DFT results

According to r2SCAN, SrIrGe3 (I4mm) has a volume per atom of 20.3 Å³ per atom.
At the r2SCAN+rVV10 level, CaCuSF (P4/nmm) shows a volume per atom of 14.8 Å³ per atom.
At the r2SCAN+rVV10 level, Ca3Al2O6 (I4/mmm) shows a volume per atom of 11.4 Å³ per atom. Experiment gives Ca3Al2O6 (Pm-3m) a volume of 13.43 Å³/atom (diffraction).
At the r2SCAN+D4 level, Ho4Ir3 (R-3m) shows a volume per atom of 21.6 Å³ per atom.
At the r2SCAN level, α-Zn3V2O8 shows a volume per atom of 11.1 Å³ per atom.
At the r2SCAN+U level, Na17Fe5O16 (Cm) shows a volume per atom of 14.2 Å³ per atom.
According to r2SCAN+rVV10, BaSe2S (P2_1) has a volume per atom of 26.8 Å³ per atom.
According to r2SCAN, Ca2PtIn8 (P4/mmm) has a volume per atom of 24.4 Å³ per atom.